First-principles data

| Crystal | Space group | measured | Method | Remark | Top optical phonon [cm⁻¹] |
|---|---|---|---|---|---|
| cubic LiLaScCd | No. 216 | - | HSE06 | without LO-TO splitting | 281 |
| tetragonal zirconium germanate | No. 119 | ZrGeO4 (I41/a): highest zone-centre phonon 802 cm⁻¹ (powder, Raman spectroscopy) | PBEsol | without LO-TO splitting | 714 |